Simulation summary

With DFT-HSE06, we obtain for HfSiC2 [P3m1] a computed smallest direct gap of 2.111 eV.

With DFT-r2SCAN, we obtain for cobalt nickel silicide (CoNiSi4) [R-3m, #166] a formation enthalpy of -0.43 eV atom⁻¹.

As measured, LaS (Fm-3m) has a resistivity of 25 μΩ cm (295 K). Calculations on lanthanum monosulfide [P63/mmc, #194] with DFT-PBEsol yield a resistivity ρ at 300 K of 40.7 μΩ-cm.

With MACE-MPA-0 (machine-learned potential), we obtain for ordered Sc0.5In0.5N [R-3m, #166] (+2.4% (10-10) biaxial strain) an atomic volume of 12.6 Å^3/atom.